{"compound": "orthorhombic Hf2Zr2NbC3N2", "space_group": "Imm2, no. 44", "system": "-1.5% (100) biaxial strain", "method": "PET-OMat-S (machine-learned potential)", "volume [Å³ per atom]": 11.9}
{"compound": "monoclinic ordered Hf0.8Zr0.2O2", "space_group": "C2/m, no. 12", "method": "DFT-PBE", "calculated smallest direct gap [eV]": 3.735}
{"compound": "ScPbAsBr2", "space_group": "P-6m2", "method": "rVV10", "remark": "without LO-TO splitting", "top optical phonon [cm⁻¹]": 306}
{"compound": "orthorhombic RhAl7", "space_group": "Pmmm, no. 47", "method": "DFT-PBEsol", "volume [Å³ per atom]": 15.2}
{"compound": "Al4B4N4As3P", "space_group": "P-6m2", "system": "+4.5% biaxial strain in the (0001) plane", "method": "r²SCAN+D3(BJ)-ATM", "lowest optical phonon at the zone centre (negative if imaginary) [cm⁻¹]": -31.20}
{"compound": "Ba2PbTiO6", "space_group": "Pmm2", "system": "-1.2% uniaxial strain along [100]", "method": "revTPSS", "mean electron mass [electron masses]": 0.27}
{"compound": "tetragonal GdOBr", "space_group": "P4/nmm, no. 129", "system": "-3% biaxial strain in (001), no Poisson relaxation", "method": "SevenNet-l3i5+D3(BJ) (machine-learned potential)", "energy relative to the unstrained cell [meV/atom]": 19.69, "mean in-plane stress, positive in tension [GPa]": -5.550}
{"compound": "rock-salt SrS", "space_group": "Fm-3m", "system": "at 4.5 GPa", "method": "HSE06@PBE", "calculated band gap [eV]": 3.39, "expt.": "SrS (Fm-3m) at ambient pressure: band gap 4.1 eV"}
{"compound": "A15 Ti3Ir", "method": "DFT-r2SCAN", "volume [Å³ per atom]": 15.6, "expt.": "volume 15.71 Å³/atom (diffraction)"}
{"compound": "trigonal AlBP2", "space_group": "P3m1, no. 156", "method": "DFT-PBEsol", "volume [Å³ per atom]": 15.8}
{"compound": "GaInO3", "space_group": "P63/mmc", "method": "DFT-PBE", "density [g/cm³]": 6.429, "mean distance to the nearest neighbour [Å]": 2.017, "lattice constant a [Å]": 3.369, "lattice constant c [Å]": 12.22, "mean distance from the Ga site to its 5 nearest neighbours [Å]": 1.963, "expt.": "a = 3.31, c = 12.039 Å (database record of J. Inorg. Nucl. Chem. 30)"}
{"compound": "Nb2AlC MAX phase", "space_group": "P63/mmc", "system": "-0.8% biaxial strain in the (11-20) plane", "method": "DFT-PBEsol", "strain normal to the (11-20) plane [%]": 0.583}
{"compound": "orthorhombic Ta3S2", "space_group": "Aem2, no. 39", "system": "-1.5% (100) biaxial strain", "method": "DFT-PBE", "volume [Å³ per atom]": 18.1, "expt.": "unstrained Ta3S2 (Aem2): volume 18.05 Å³/atom (diffraction)"}
{"compound": "orthorhombic Ca2Cu2VO5", "space_group": "Cmmm, no. 65", "method": "PBE+U", "volume [Å³ per atom]": 12.7}
{"compound": "monoclinic LiNbO3", "space_group": "C2/m, no. 12", "method": "HSE06@PBE", "calculated band gap [eV]": 5.55, "expt.": "LiNbO3 (R3c): optical gap 3.68 eV (direct, stoichiometric composition)"}
{"compound": "hexagonal Sc2Tl", "space_group": "P63/mmc, no. 194", "method": "AM05", "volume [Å³ per atom]": 22.7}